First-principles data

compound; space group; system; method; remark; enthalpy of formation [eV atom⁻¹]; experiment
Gd3AgSnTe7; P63; -; PBE+U; -; -1.1; -
TiHfC2; P63mc; -; PET-OMat-S (machine-learned potential); -; -0.4; -
Fe3TlSe3; P63/m; spins ferromagnetic; DFT-PBE; -; -0.3; -
RbAlH4; I-4m2; -; DFT-PBEsol; -; -0.2; -
TaNbO4; Cmmm; -; RPBE; doubtful: it includes the strain energy of another functional's geometry; -2.3; -
PbSrTi2O6; Pmm2; -; DFT-PBE; doubtful; -2.7; -
CoSi; Pnma; -; RPBE; doubtful: it includes the strain energy of another functional's geometry; -0.4; CoSi (P213): formation enthalpy = -100 kJ/mol (298 K)
Ag2CdGeSe4; Aem2; -; DFT-PBEsol; -; -0.3; -
TiWGe; P-62m; -; AM05; doubtful: it includes the strain energy of another functional's geometry; -0.3; -
Ta3Hf2C5; C2/m; -; DFT-PBEsol; doubtful: it includes the strain energy of another functional's geometry; -0.8; -
FePtB; Cm; -; DFT-PBE; -; -0.1; -
CuInF4; Cmmm; -; DFT (r2SCAN); doubtful: it includes the strain energy of another functional's geometry; -2.2; -
FeCoNi2; R-3m; -; DFT (r2SCAN); doubtful: it includes the strain energy of another functional's geometry; 0.0; -
Sn4Ge9Si3; P3m1; -; DFT-PBEsol; -; 0.1; -
CeLaCo2Si2; P4mm; -; PET-OMat-S (machine-learned potential); -; -0.7; -
CoPdNi2Si8; Cm; -; DFT (r2SCAN); -; -0.3; -
TiMo; R-3m; -; DFT (r2SCAN); -; 0.2; -
CuPt-ordered Ga2AsSb; -; -; revTPSS; doubtful: it includes the strain energy of another functional's geometry; -0.2; -
RuAl2B6; R-3m; -; DFT (LDA); doubtful: it includes the strain energy of another functional's geometry; 0.0; -
NbW3S8; Pm; -; r2SCAN+D3(BJ); -; -0.9; -
In4GaP4As; Imm2; -; SCAN; -; -0.3; -
PbLa2ZrO6; R32; -; DFT-PBE; doubtful: it includes the strain energy of another functional's geometry; -2.7; -
Pb2SSe; P4/mmm; -; DFT-PBEsol; -; -0.5; -
PbGeCO; P3m1; -; DFT (LDA); doubtful: it includes the strain energy of another functional's geometry; -0.1; -
HfSiO4; I-4m2; -; SevenNet-l3i5 (machine-learned potential); -; -2.9; HfSiO4 (I41/amd): formation enthalpy = -2050 kJ/mol (powder, 298 K, drop solution calorimetry)
ZrMoN2; P3m1; -; PET-OMat-S (machine-learned potential); -; -0.9; -
AgLiTaNbO6; R3; -; DFT-PBEsol; -; -2.3; -
ScYN2; P4/mmm; -; DFT-PBE; -; -1.7; -
NbV4Si3; I4/mcm; -; DFT (r2SCAN); -; -0.5; -
MnFe2; P-3m1; -; revTPSS; doubtful: it includes the strain energy of another functional's geometry; 0.1; -
Cd3SnS4; Cmmm; -; DFT-PBEsol; -; -0.5; -
HfSi4C5; R3m; -; DFT-PBE; -; -0.1; -